## Sn3Si [F-43m, #216]
DFT-r2SCAN results
density: 5.11 g/cm³
energy above competing phases: 123 meV/atom
cohesive energy: 3.46 eV/atom
states at Fermi level: 0.03 per eV per atom

## BaHF [F-43m]
DFT-r2SCAN results
density: 4.30 g/cm³
cohesive energy: 4.14 eV/atom

## Li2PdH2 [I4/mmm, #139]
DFT-r2SCAN results
net moment: 0.00 μB per atom

## YInTeSe [R3m, #160]
r2SCAN+rVV10 results
net moment: 0.00 μB per atom

## CsVTeO6 [C2, #5]
DFT-HSE06 results
theoretical band gap: 2.55 eV

## Li3FeF6 [R3]
DFT-HSE06 results
energy of formation: -2.92 eV per atom

## SnSe2 [P42/nmc]
DFT-HSE06 results
theoretical least direct gap: 1.14 eV
measured: SnSe2 (CdI2 type, P-3m1): smallest direct gap 1.97 eV (single crystal, 77 K, allowed direct transitions, optical absorption edge)

## NbPd2Pt [I4/mmm, #139]
r2SCAN, for the best-conducting or the mean polarisation results
remark: above a zero of ε1 at 0.87 eV that is too damped to count
energy of the lowest plasmon for the best-conducting or the mean polarisation: 22.05 eV

## Tl2CaSe2 [R-3m, #166]
r2SCAN+rVV10 results
net moment: 0.00 μB per atom

## ZnInPO4 [Pna21]
r2SCAN+rVV10 results
energy of formation: -1.97 eV per atom

## Li7Pd2 [P-3m1, #164]
phonons alone in r2SCAN, at 300 K results
mean free path of electrons at 300 K in r2SCAN: 10.8 nm

## TaO2 [P2_1/c, #14]
r2SCAN+rVV10 results
volume: 11.6 Å³ per atom
measured: TaO2 (I41/a): volume 11.31 Å³/atom (diffraction)

## AsSeI [P3m1, #156]
DFT-r2SCAN results
net moment: 0.00 μB per atom

## Na2CuGaP2 [Pmmn, #59]
r2SCAN+rVV10 results
volume: 19.3 Å³ per atom

## SrNb2O4 [Pbcm, #57]
DFT-r2SCAN results
net moment: 0.00 μB per atom

## Pb2SeBr2 [Pnma, #62]
r2SCAN+rVV10 results
volume: 30.5 Å³ per atom